Computed values

RPBE run on ZrPd2NiGe4 (#6) finished: density of states within about 0.2 eV of the Fermi level = 0.476 states/eV per atom
r²SCAN run on KLiBi2O6 (#160), using the KLiNb2O6 cell parameters finished: density of states within about 0.2 eV of the Fermi level = 1.008 states/eV per atom
PBE+D3(BJ) run on TiMoS2Se2 (#156), using the WMoS2Se2 cell parameters finished: density of states within about 0.2 eV of the Fermi level = 0.256 states/eV per atom
revPBE run on YHfC4 (#47) finished: density of states within about 0.2 eV of the Fermi level = 0.203 states/eV per atom
GGA-PBEsol run on Pb (#225), at 3 gigapascals finished: density of states within about 0.2 eV of the Fermi level = 0.472 states/eV per atom, mean Fermi velocity = 14.87 10⁵ m/s, Drude plasma energy (mean over directions) = 9.944 eV, resistivity times mean free path, ρλ (mean over directions) = 7.583 10⁻¹⁶ Ω m²; vs experiment: Pb (Fm-3m) at ambient pressure: plasma energy = 7.36 eV (Drude fit by eye to infrared optical constants)
DFT-LDA run on zincblende FeO, using the ZnO cell parameters finished: density of states within about 0.2 eV of the Fermi level = 0.862 states/eV per atom, mean Fermi velocity = 1.714 10⁵ m/s, spin polarisation near the Fermi level = -96.24 %, shear modulus (Hill average) = 7.05 GPa, Young's modulus (Hill average) = 20.85 GPa, elastic constant C11 = 190.1 GPa; vs experiment: FeO (cubic, Fm-3m): shear modulus = 46.8 GPa (single crystal, isotropic average, zero-pressure intercept of linear fit below 4.7 GPa, GHz ultrasonic interferometry)
r²SCAN run on PtPdSi2 (#31), [010] axis strained by +3%, remaining dimensions unchanged finished: density of states within about 0.2 eV of the Fermi level = 0.235 states/eV per atom, energy relative to the unstrained cell = 10.49 meV/atom, uniaxial stress, positive in tension = 7.130 GPa
GGA-PBEsol run on Fe5Co3Ni2 (#123) finished: density of states within about 0.2 eV of the Fermi level = 0.975 states/eV per atom, spin polarisation near the Fermi level = -70.78 %, largest spin moment on one atom = 2.741 μB
GGA-PBE run on face-centered cubic Rh finished: density of states within about 0.2 eV of the Fermi level = 1.357 states/eV per atom, mean Fermi velocity = 5.903 10⁵ m/s
GGA-PBE run on rocksalt TiN finished: density of states within about 0.2 eV of the Fermi level = 0.407 states/eV per atom, mean Fermi velocity = 7.258 10⁵ m/s
DFT-LDA run on TiMoS4, 2D slab finished: density of states within about 0.2 eV of the Fermi level = 0.548 states/eV per atom
PW91 run on Cd2SeTe (#166) finished: density of states within about 0.2 eV of the Fermi level = 0.304 states/eV per atom, mean Fermi velocity = 4.308 10⁵ m/s
GGA-PBE run on Fe2PAs (#187) finished: density of states within about 0.2 eV of the Fermi level = 1.010 states/eV per atom, mean Fermi velocity = 2.695 10⁵ m/s
MS2 run on Ir3ZnN (#221) finished: density of states within about 0.2 eV of the Fermi level = 0.769 states/eV per atom
GGA-PBE run on Hf3Ta2 (#156) finished: density of states within about 0.2 eV of the Fermi level = 1.327 states/eV per atom
PW91 run on CaAu2In (#225) finished: density of states within about 0.2 eV of the Fermi level = 0.381 states/eV per atom, mean Fermi velocity = 9.356 10⁵ m/s
rSCAN run on Si4C3Ge (P3m1) finished: density of states within about 0.2 eV of the Fermi level = 0.190 states/eV per atom
rSCAN run on FeCrSi2 (P21), +1.5% uniaxial strain along [100] finished: density of states within about 0.2 eV of the Fermi level = 0.578 states/eV per atom, spin polarisation near the Fermi level = -46.65 %, largest spin moment on one atom = 1.050 μB
GGA-PBE run on FeNi2Sn3 (#65) finished: density of states within about 0.2 eV of the Fermi level = 0.667 states/eV per atom
WC run on Pb2SnNbO6 (P4/mmm) (remark: doubtful) finished: density of states within about 0.2 eV of the Fermi level = 0.343 states/eV per atom
DFT-LDA run on VSeTe (#187) finished: density of states within about 0.2 eV of the Fermi level = 0.968 states/eV per atom, spin polarisation near the Fermi level = -16.78 %, largest spin moment on one atom = 0.518 μB
r2SCAN+SOC run on InBP2 (#164) finished: density of states within about 0.2 eV of the Fermi level = 0.340 states/eV per atom
AM05 run on HfTi2NbN4 (P2/m) finished: density of states within about 0.2 eV of the Fermi level = 0.407 states/eV per atom
LDA+SOC run on InGaPSb (P3m1) finished: density of states within about 0.2 eV of the Fermi level = 0.159 states/eV per atom, mean Fermi velocity = 3.353 10⁵ m/s